DFT results

r2SCAN+D4 run on ScZrTe6 (space group #6) finished: V/N = 30.2 Å3/atom
r2SCAN+rVV10 run on LiVS2 (space group #194) finished: ΔH_f = -1.35 eV atom⁻¹
r2SCAN, with independent particles run on Co6GaP2 (space group P-62m) finished: extinction coefficient k of the film at 193 nm = 1.90, n_film(193 nm) = 1.89, absorber thickness for OD = 3 at λ = 193 nm = 56 nm
HSE06+D3 run on (Te2S2)(SO3F)2 (space group #2) finished: theoretical band gap E_g = 1.90 eV
r²SCAN run on DyNiB4 (space group #55) finished: density = 7.64 g/cc, formation energy ΔE_cp relative to the most competing phases = 60 meV atom⁻¹, N(E_F) = 0.29 per eV per atom
r²SCAN run on OsIrAlSi3 (space group Aea2), temperature: 300, carriers: holes, doping: 19 finished: theoretical E_g (with SOC) = 0.93 eV
HSE06, on the structure from r2SCAN+U run on NpWO6 (space group #7) finished: electronic dielectric constant = 4.58
r²SCAN run on BaZn2Ga2N4 (space group #84) finished: net magnetization = 0.00 μB per atom
HSE06 run on LaPdBi (space group #216) finished: theoretical band gap E_g = 0.47 eV [experiment: band gap 0.05 eV (polycrystal, Arrhenius slope of high-temperature resistivity)]
r²SCAN run on AlS (space group #58) finished: shear modulus G = 11 GPa, Young's modulus of elasticity = 28 GPa
r2SCAN+rVV10 run on Cu2HgGeSeS3 (space group #8) finished: V/N = 20.4 Å3/atom
B3LYP run on Hg3SnO2F6 (space group R-3m) (remark: without LO-TO splitting) finished: highest phonon wavenumber at q = 0 (without LO–TO splitting) = 561 cm-1
HSE06 run on BaNd2CuO5 (space group Pnma), temperature: 300 finished: four-phonon scattering fraction for heat-carrying phonons at 300 K (BTE, HSE06) = 14.5 %, phonon mean-free-path at a normalised accumulated thermal conductivity of 0.5 at 300 K (Peierls–Boltzmann equation, HSE06) = 16.2 nm
r²SCAN run on BePO2N (space group #9) finished: density = 2.96 g/cc, formation energy ΔE_cp relative to the most competing phases = 86 meV atom⁻¹, atomization energy per atom = 5.51 eV atom⁻¹
r2SCAN, from the Fermi surface run on CuSe (space group #164) finished: ⟨ħω_p⟩ = 3.45 eV
HSEsol run on NdWN3 (space group #33) (remark: 4f moments left out) finished: net magnetization = 0.00 μB per atom
optB86b-vdW run on PbRe2O8 (space group P-3m1) finished: V/N = 17.1 Å3/atom [experiment: PbRe2O8 (P31m): volume 15.33 Å³/atom (diffraction)]
r²SCAN run on V7WO16 (space group Fmmm) finished: net magnetization = 0.38 μB per atom
r²SCAN run on Nb2CH2 (space group #43), (010) face finished: work function = 5.11 eV
r²SCAN run on Rb2Sn2Te3 (space group #199), (100) face finished: E_surf = 0.23 J/m2
r²SCAN run on Ti2Cu3 (space group I4/mmm) finished: density = 6.97 g/cc, formation energy ΔE_cp relative to the most competing phases = 40 meV atom⁻¹, atomization energy per atom = 4.31 eV atom⁻¹, N(E_F) = 0.53 per eV per atom
r²SCAN run on Ti6Sn7O26 (space group #113), (001) face finished: VBM depth below vacuum = 6.01 eV
r²SCAN run on NbP4O12 (space group #60), (110) face finished: E_surf = 0.09 J/m2
r²SCAN run on SrSi2 (space group #194) finished: density = 3.44 g/cc, formation energy ΔE_cp relative to the most competing phases = 38 meV atom⁻¹, atomization energy per atom = 4.10 eV atom⁻¹, N(E_F) = 0.28 per eV per atom [experiment: SrSi2 (phase not stated): density 3.35 g/cm³ (cubic)]
r²SCAN run on NaBiO2 (space group #15) finished: bulk modulus = 48 GPa
PBEsol run on CoNi8 (space group #139) finished: electron-phonon resistivity at 300 K along the direction of highest conductivity = 1.87 micro-ohm cm, average phonon-limited current spin polarization = 89 %, magnitude of the average transport spin polarization (electron–phonon scattering only) = 89 %, maximum spin polarization of the phonon-limited current over all directions = 89 %
r2SCAN+rVV10 run on KAgTe (space group P63/mmc) finished: shear modulus G = 17 GPa, Young's modulus of elasticity = 44 GPa
r²SCAN run on Sr6Tl2Ga9Al6Ge31 (space group #146) finished: ΔH_f = -0.21 eV atom⁻¹
r2SCAN with the gap of HSE06, with independent particles run on chalcopyrite BeCN2 finished: maximum principal long-wavelength index of refraction = 2.10, Wemple–DiDomenico oscillator energy = 12.7 eV
HSE06 run on Y2AlTeSeBr3Cl2 (space group #5) finished: theoretical band gap E_g = 3.65 eV
HSE06 run on LaAlN2 (space group #152) finished: electronic dielectric constant = 5.80, lowest optical phonon frequency at Γ = 115 cm-1, maximum zone-center phonon frequency with LO-TO splitting = 860 cm-1
ensemble Monte Carlo (on r2SCAN's valleys corrected by HSE06, with an input set by hand) run on LiIn2AsS2 (space group #119), bands: hse06, direction: fastest, kelvin: 300, field: 100, length: 50, mass: 0.085, alpha: 1.36 (remark: with an input chosen by hand) finished: maximum electron drift velocity = 2.41 10⁷ cm/s, E-field to attain 90% of max. electron velocity = 22 kV/cm, electric field at peak electron drift velocity = 30 kV/cm, percentage fall in electron velocity from its maximum on doubling the field = 34 %, electron drift velocity v_d at E = 100 kV/cm = 1.10 10⁷ cm/s, average energy per electron in an electric field of 100 kV/cm = 0.870 eV